DFT results

1. orthorhombic AgSbO2 (space group Pnma): r²SCAN formation energy -0.88 eV per atom
2. hexagonal Ti2VC (space group P6_3/mmc): GGA-PBEsol (remark: without LO-TO splitting) highest zone-center phonon 643 cm⁻¹
3. rhombohedral SrCO3 (space group R3m), -0.75% [0001] uniaxial strain: LDA volume 11.9 Å³ per atom; vs observed: unstrained SrCO3 (Pnma): volume = 12.76 Å³/atom (diffraction)
4. KNa2VO4 (space group I-42m): LDA+U bulk modulus 53 GPa
5. Ta2V2GeSi (space group P4mm): HSEsol density of states within about 0.2 eV of the Fermi level 0.373 states/eV per atom
6. hexagonal BaZnOTe (space group P6_3mc): SCAN+rVV10 hole mass (harmonic mean over directions) 0.347 m_e
7. HgMg3O4 (space group P-4m2): r2SCAN+rVV10 theoretical band gap 1.13 eV
8. trigonal Lu2PdAl6 (space group P-3m1): PET-MAD-S 1.6 (machine-learned potential) bulk modulus 90 GPa